{"compound": "Cl₆CsInPb", "space_group": "P312", "system": "Sn replacing In (Sn_In), x_Sn = 25%", "method": "rev-vdW-DF2", "total spin moment per cell [μB]": 1.003, "largest local magnetic moment (spin contribution) [μB]": 0.316}
{"compound": "ε-InSe", "system": "Re replacing In (Re_In) (site 2 of 2), sublattice concentration 1/16", "method": "DD-r2SCANH", "remark": "doubtful: the moment doesn't fit the electron count, so bands are partly filled on this k-mesh", "calculated largest spacing between adjacent energy levels near the Fermi level [eV]": 0.640, "calculated E_gap (HOMO-LUMO) [eV]": 0.000, "total spin moment per cell [μB]": 1.5, "largest local magnetic moment (spin contribution) [μB]": 0.986, "observed": "undoped InSe (P-6m2): band gap = 1.31 eV (4 K, near-band-edge photoluminescence peak)"}
{"compound": "Ti3VPd8", "space_group": "C2/m", "method": "SevenNet-0 (machine-learned potential)", "bulk modulus B [GPa]": 166}
{"compound": "Al₂Ni", "space_group": "I4/mmm", "system": "In replacing Al (In_Al) (10-fold site), sublattice concentration 1/20", "method": "GGA-PBEsol", "substitutional energy [eV]": 0.66}